First-principles data

Crystal & Symmetry & System & measured & Functional & Result \\
\hline
fluorite CdF2 & Fm-3m & - & electronic permittivity = 2.4, refractive index = 1.562 (at 589 nm) & r2SCAN meta-GGA & lowest optical-branch frequency at the BZ center (negative for an imaginary mode) 223.7 cm^-1; mean electronic dielectric constant ε$_{∞}$ 2.647; polarization-averaged long-wavelength refractive index 1.627; optical birefringence (extraordinary minus ordinary) 0.000 \\
FeCoPtNi & Pmmm & - & - & GGA-PBE & lowest optical-branch frequency at the BZ center (negative for an imaginary mode) 126.4 cm^-1 \\
NbMoN$_{2}$ & P$\bar{3}$m1 & - & - & PET-MAD-S 1.6 (machine-learned potential) & lowest optical-branch frequency at the BZ center (negative for an imaginary mode) 106.4 cm^-1 \\
ordered Cd$_{3}$As$_{1.5}$P$_{0.5}$ & R$\bar{3}$m & - & - & MACE-MPA-0 (machine-learned potential) & lowest optical-branch frequency at the BZ center (negative for an imaginary mode) -51.84 cm^-1 \\
CaMgAsI & Pmm2 & - & - & GGA-PBEsol & lowest optical-branch frequency at the BZ center (negative for an imaginary mode) 32.53 cm^-1; mean electronic dielectric constant ε$_{∞}$ 5.513; polarization-averaged long-wavelength refractive index 2.348 \\
tetragonal zirconium(IV) oxide & - & 7.5 GPa & - & PET-OMat-S+D3(BJ) (machine-learned potential) & lowest optical-branch frequency at the BZ center (negative for an imaginary mode) 148.4 cm^-1 \\
LaPbAlSnO$_{6}$ & F$\bar{4}$3m & - & - & MACE-MPA-0 (machine-learned potential) & lowest optical-branch frequency at the BZ center (negative for an imaginary mode) -182.4 cm^-1 \\
cubic barium zirconium oxide & - & 4 GPa & - & r2SCAN meta-GGA & lowest optical-branch frequency at the BZ center (negative for an imaginary mode) 114.4 cm^-1 \\
TiAl2 & Cmmm & +2% uniaxial strain along [010], other dimensions held & - & GGA-PBE & lowest optical-branch frequency at the BZ center (negative for an imaginary mode) 204.4 cm^-1 \\
Na$_{3}$Au & Fm$\bar{3}$m & - & - & GGA-PBEsol & lowest optical-branch frequency at the BZ center (negative for an imaginary mode) 72.10 cm^-1 \\
MoPt2-type WPt$_{2}$ & - & - & - & r2SCAN meta-GGA & lowest optical-branch frequency at the BZ center (negative for an imaginary mode) 109.7 cm^-1 \\
GeBi2Te4 & - & sheet, +1% biaxial strain in its plane & - & GGA-PBEsol & lowest optical-branch frequency at the BZ center (negative for an imaginary mode) 31.37 cm^-1 \\